Crystal & Space group & Case & Method & Remark & Calculated band gap [eV] & measured \\
\hline
cubic GaMn$_3$C & Pm$\bar{3}$m & - & hybrid DFT (HSE06) & - & 0.0 & - \\
orthorhombic GaIn$_3$P$_2$As$_2$ & Amm2 & - & hybrid DFT (HSE06) & - & 0.8 & - \\
monoclinic Al$_2$InScN$_4$ & C2/m & (100)-plane biaxial strain: -0.8% & mTASK & - & 3.0 & - \\
tetragonal TaHfScO$_6$ & P4$_2$nm & - & DFT (LDA) & - & 3.3 & - \\
orthorhombic AlCaSi & Cmcm & - & hybrid DFT (HSE06) & - & 0.0 & AlCaSi (phase not stated): band gap = 0 eV (a metal, no gap) \\
hexagonal RuNbSi & P$\bar{6}$m2 & (10$\bar{1}$0)-plane biaxial strain: +2% & MS1 & - & 0.0 & unstrained RuNbSi (TiFeSi type, oI36, Ima2): band gap = 0 eV (a metal, no gap) \\
tetragonal CuTa$_2$ & I4/mmm & in the unit cell of Ta$_2$Pt & HSE12s & - & 0.0 & - \\
orthorhombic Ga$_3$BP$_3$Sb & Amm2 & in the unit cell of Al$_3$BP$_3$Sb & GW (G₀W₀@PBE) & - & 1.4 & - \\
trigonal AlGa$_3$P$_2$Sb$_2$ & P3m1 & - & r²SCAN+SOC & - & 0.0 & - \\
orthorhombic NbVC$_2$ & Pmm2 & - & DFT (LDA) & - & 0.0 & - \\
orthorhombic Al$_3$Co$_2$Mn & Cmmm & - & hybrid DFT (HSE06) & not the ground state & 0.0 & - \\
monoclinic Zn$_3$Cd$_2$O$_5$ & Cm & - & hybrid DFT (HSE06) & - & 1.6 & Cd0.4Zn0.6O (alloy, wurtzite, P63mc): optical gap = 2.95 eV (direct, electrodeposited polycrystalline film, optical transmission) \\
tetragonal NiPdCaP$_2$ & I$\bar{4}$m2 & uniaxially strained by +1.2% along [001] & hybrid DFT (HSE06) & - & 0.0 & - \\
tetragonal copper(I) tetraiodomercurate(II) & - & - & DFT (LDA) & - & 0.6 & Cu2HgI4 (I-42m): band gap = 1.96 eV (film, optical measurement) \\
tetragonal Ta$_2$SrBaO$_6$ & P4/mmm & - & hybrid DFT (HSE06) & - & 0.0 & - \\
SSeSn4Te2 & #6 & - & rVV10 & - & 0.6 & - \\
Ta2TiV2N5 & P3m1 & - & DFT (r2SCAN) & - & 0.0 & - \\
orthorhombic InSbS$_3$ & Cmc2$_1$ & in the unit cell of InAsS$_3$ & r²SCAN+D3(BJ) & - & 0.7 & - \\
Hf3Ti3In2 & C222 & - & HISS & - & 0.0 & - \\
VNbO5 & P4/nmm & - & MN12-SX & - & 3.3 & - \\
cubic GaIrGe & F$\bar{4}$3m & in the unit cell of CoGaGe & DFT-PBEsol & - & 0.0 & - \\
monoclinic In$_2$C$_3$N$_6$ & C2/m & - & hybrid DFT (HSE06) & - & 2.1 & - \\
monoclinic Hf1 Pt1 Ru1 Sb2 Ti1 & Cc & +2.4% [010] uniaxial strain, lateral dimensions fixed & DFT-PBEsol & - & 0.9 & - \\
trigonal Ga$_3$InPSb$_3$ & P3m1 & +2% [0001] uniaxial strain, lateral dimensions fixed & r²SCAN+rVV10 & - & 0.0 & - \\